DFT results

Task: estimate the HSE06 result for orthorhombic Ti2CaSrO6 [Pmn21] (on the lattice of SrCaZr2O6).
Answer: calculated smallest direct gap 4.129 eV

In the lab, unstrained Mo3S4 (Mo6PbS8 type, R-3) shows a band gap of 0 eV (a metal, no gap).
Task: estimate the non-SCC DFTB+LJ (tight binding) result for Mo3S4 [R-3] (-0.75% uniaxial strain along [1-100]).
Answer: calculated band gap 0.2 eV

In the lab, unstrained Ga3Fe (P42/mnm) shows a volume of 16.12 Å³/atom (diffraction).
Q: What does r²SCAN give for tetragonal Ga3Fe [P42/mnm] (+1.5% uniaxial strain along [100])?
A: The volume is 16 Å³ per atom.

Task: estimate the LDA result for tetragonal CSe2 [P42/mnm] (at 0.5 GPa, started as P41212).
Answer: calculated band gap 1.1 eV

Q: What does HSE06+D3(BJ) give for orthorhombic Lu2SeO5 [Aem2] (on the lattice of Bi2SeO5)?
A: The calculated band gap is 5.5 eV.

Q: What does r²SCAN give for monoclinic Sc2O3?
A: The hole mass (harmonic mean over directions) is 1.308 m_e.

Task: estimate the r²SCAN result for monoclinic SrSb2 [P21/m].
Answer: volume 33 Å³ per atom

Q: What does rMS-RPBEl give for orthorhombic Co4Pt3Fe4Mn [Pmmm]?
A: The density of states within about 0.4 eV of the Fermi level is 0.745 states/eV per atom, the spin polarisation near the Fermi level is -46.60 % and the largest spin moment on one atom is 3.665 μB.

Q: What does PET-OMat-S (machine-learned potential) give for triclinic Pb2ZnMg3S4Se2 [P1] (+1.5% biaxial strain in the (001) plane)?
A: The energy relative to the unstrained cell is 1.826 meV/atom and the mean in-plane stress, positive in tension is 0.734 GPa.

Q: What does HSE06 give for tetragonal PdNi3 [I4/mmm] (spins ferromagnetic) (remark: doubtful)?
A: The formation energy is -0.1 eV per atom.

Task: estimate the SevenNet-l3i5 (machine-learned potential) result for monoclinic Ti3Pb2O8 [C2/m].
Answer: shear modulus (Hill average) 31.43 GPa, Young's modulus (Hill average) 83.10 GPa, Poisson's ratio (Hill average) 0.322, longitudinal speed of sound in a polycrystal 4.404 km/s, transverse speed of sound in a polycrystal 2.257 km/s and elastic Debye temperature 310.8 K

Task: estimate the PBEsol result for orthorhombic MoV2O8 [Cmm2] (+1.5% uniaxial strain along [100], other dimensions held).
Answer: mean electron effective mass 0.91 electron masses